CuNb2O6 (P-1), (100) surface, 7.3 Å film by DFT-HSE06 (remark: not the ground state) => maximum site-projected spin moment 0.764 Bohr magnetons
CrLiGe$_{2}$O$_{6}$ (C2/c) by PBEsol+U => maximum site-projected spin moment 2.961 Bohr magnetons [expt.: CrLiGe2O6 (P21/c): ordered moment 2.33 μB (for Cr)]
OsBaF$_{6}$ (R-3m) by DFT-r2SCAN => maximum site-projected spin moment 1.210 Bohr magnetons
MoLi$_{2}$OF$_{5}$ (Cm) by r2SCAN+rVV10 (remark: doubtful: differences from other cells or methods may come from unequal k-meshes, smearings or other settings) => maximum site-projected spin moment 0.536 Bohr magnetons
NiF$_{3}$ (R-3), (11-20) surface plane, slab thickness = 4.8 Å by HISS => maximum site-projected spin moment 0.958 Bohr magnetons
inverse spinel Ga$_{2}$NiO$_{4}$ (Imma) by DFT-PBEsol (remark: not the ground state) => maximum site-projected spin moment 1.556 Bohr magnetons
MgV2O4 (Imma) by HISS => maximum site-projected spin moment 1.712 Bohr magnetons [expt.: MgV2O4 (tetragonally distorted spinel, I-4m2): ordered moment 0.47 μB (for V, neutron diffraction)]
MoKCs$_{2}$Br$_{3}$Cl$_{3}$ (Fmm2) by DFT-HSE06 => maximum site-projected spin moment 2.545 Bohr magnetons
V$_{4}$SiSe$_{8}$ (F-43m), (001) surface plane, slab thickness = 5.0 Å by DFT-r2SCAN => maximum site-projected spin moment 1.931 Bohr magnetons
In$_{2}$Si$_{2}$O$_{7}$ (C2/m), niobium incorporated on the silicon sublattice, 25% Nb substitution by DFT-HSE06 (remark: doubtful: differences from other cells or methods may come from unequal k-meshes, smearings or other settings) => maximum site-projected spin moment 0.490 Bohr magnetons
Mg2Co3CuO8 (R3m) by PBEsol+SOC => maximum site-projected spin moment 0.377 Bohr magnetons, highest atom-resolved orbital moment m$_{L}$ in absolute value 0.038 Bohr magnetons
ZnMn$_{4}$N$_{3}$ (P6$_{3}$/mmc) by DFT-HSE06 => maximum site-projected spin moment 3.884 Bohr magnetons
V$_{2}$SrO$_{5}$ (Pmmn) by DFT-PBEsol (remark: doubtful: it relaxed to a cell whose proportions differ from the given one's by over 8%) => maximum site-projected spin moment 0.680 Bohr magnetons
2H-MoSe$_{2}$ (P6$_{3}$/mmc), calcium incorporated on the molybdenum sublattice, 12.5% Ca substitution by HSE06+D3(BJ) => maximum site-projected spin moment 0.450 Bohr magnetons
MgCsH$_{3}$ (R-3m), sodium incorporated on the magnesium sublattice (site 1 of 2), 8.33% Na substitution by DFT-HSE06 => maximum site-projected spin moment 0.053 Bohr magnetons
CaLa2CrO6 (R-3) by DFT-HSE06 => maximum site-projected spin moment 1.973 Bohr magnetons
CuMgNaF$_{6}$ (P312) by r2SCAN+rVV10 => maximum site-projected spin moment 1.230 Bohr magnetons
FeSb$_{2}$O$_{6}$, film, in (100) orientation,, thickness ≈ 9 Å, S substituted for the outermost O by DFT-HSE06 => maximum site-projected spin moment 3.590 Bohr magnetons
KSr2RuO5 (Immm), (010) surface, 9.1 Å film by HISS (remark: not the ground state) => maximum site-projected spin moment 1.917 Bohr magnetons
FeTa$_{3}$S$_{6}$ (P6$_{3}$22), cobalt incorporated on the iron sublattice, on 1 of 4 sublattice sites by DFT-HSE06 => maximum site-projected spin moment 2.231 Bohr magnetons
GdSr$_{2}$O$_{4}$ (Pbam) by HISS => maximum site-projected spin moment 6.824 Bohr magnetons
GdNbO4 (P2/c) by mTASK => maximum site-projected spin moment 6.772 Bohr magnetons
Tb$_{2}$O$_{2}$Te (I4/mmm), (101) surface plane, slab thickness = 3.7 Å by HSE03 => maximum site-projected spin moment 5.845 Bohr magnetons
ZrFe$_{2}$SrO$_{6}$ (Pmn2$_{1}$), (110) surface plane, slab thickness = 8.8 Å by DFT-r2SCAN (remark: not the ground state) => maximum site-projected spin moment 3.978 Bohr magnetons
CuUPO (P4/nmm), (100) surface plane, slab thickness = 5.6 Å by DFT-HSE06 => maximum site-projected spin moment 1.756 Bohr magnetons
double perovskite CoPb$_{2}$TeO$_{6}$ (C2/m) by MVS => maximum site-projected spin moment 2.747 Bohr magnetons [expt.: CoPb2TeO6 (monoclinic ordered double perovskite, P21/c): ordered moment 2.43 μB (for Co, 5 K, neutron powder diffraction)]
antifluorite Mg$_{2}$Ge, arsenic incorporated on the magnesium sublattice, on 1 of 32 sublattice sites by DSH => maximum site-projected spin moment 0.054 Bohr magnetons
Cr2InCl6 (P-31m), (11-20) surface, 9.3 Å film by DFT-HSE06 => maximum site-projected spin moment 3.413 Bohr magnetons
LiFeMoO4Cl (P21/m) by EV93 => maximum site-projected spin moment 3.574 Bohr magnetons
RuAgCsBr$_{5}$Cl (P1) by DFT-r2SCAN (remark: doubtful: the cells may be in different spin or electronic states, so their differences needn't come from the stated change) => maximum site-projected spin moment 1.249 Bohr magnetons
InHS (P-1), neutral vacancy on the hydrogen sublattice, 24-atom supercell by PBEsol+SOC (remark: doubtful: differences from other cells or methods may come from unequal k-meshes, smearings or other settings) => maximum site-projected spin moment 0.358 Bohr magnetons
UO$_{2}$Br (Cmcm), two-dimensional crystal, thickness of 2 layers by TASK => maximum site-projected spin moment 1.176 Bohr magnetons